ZrTiCu [I4mm] / DFT (PBEsol) / lowest ω_opt(Γ) (< 0 if imaginary) 152.6 cm^-1
AlGa₄InN₆ [P3m1, No. 156] / r2SCAN meta-GGA / lowest ω_opt(Γ) (< 0 if imaginary) 64.81 cm^-1 / average κ_L at 300 K 84.67 W/m-K / lattice thermal conductivity κ_⊥ (normal to c) at 300 K 106.4 W/m-K / orientation-averaged phonon thermal conductivity at 300 K for isotopically pure material 92.12 W/m-K
white tin (tin), [100] axis strained uniaxially by +1% / SevenNet-l3i5 (machine-learned potential) / cell volume per atom 28.5 Å³ per atom; vs experiment: unstrained Sn (I41/amd): volume 27.05 Å³/atom (diffraction)
Ru₂BaSb₂ [I4/mmm, No. 139] / PET-OMat-S (machine-learned potential) / formation enthalpy -0.40 eV/atom